Simulation summary

Crystal & Symmetry & System & Theory & Magnetization M [μB/atom] & experimental value \\
\hline
(112̄0) silver chromium diselenide surface & R3m, no. 160 & t_film = 7.5 Å & DFT-PBEsol & 0.8 & - \\
TiCoGe & P-62m & - & DFT-PBE & 0.0 & - \\
chromium thiobromide & Pmmn, no. 59 & free-standing 2D crystal, 1-layer & PBE+rVV10L+U & 1.0 & - \\
(112̄0) PdNi surface & R3̄m, no. 166 & t_film = 8.0 Å & DFT-PBE & 0.6 & - \\
Sr₂FeNiO₆ & P4/mmm, no. 123 & - & PBE+U & 0.4 & SrFe0.5Ni0.5O3 (alloy, Pm-3m): saturation moment per atom 0.36 μB (5 K, SQUID magnetometry) \\
(001) FeNi₄ surface & Immm, no. 71 & t_film = 6.1 Å & DFT (LDA) & 1.0 & - \\
(001) NiAu surface & C2/m, no. 12 & t_film = 8.6 Å & vdW-DF-C09 & 0.2 & - \\
ilmenite cobalt titanium trioxide & - & - & DFT (LDA) & 0.6 & - \\
(100) HfVO₄ surface & Cmmm, no. 65 & t_film = 13.1 Å & DFT-PBEsol & 0.2 & - \\
lacunar spinel V₄GaS₈ & F4̄3m, no. 216 & - & DFT-r2SCAN & 0.4 & saturation moment per atom 0.062 μB \\
MnNiZn2 & P4/mmm & - & DFT-PBE & 0.7 & - \\
(001) β-cobalt metal surface & - & t_film = 15.6 Å & DFT-PBEsol & 1.6 & - \\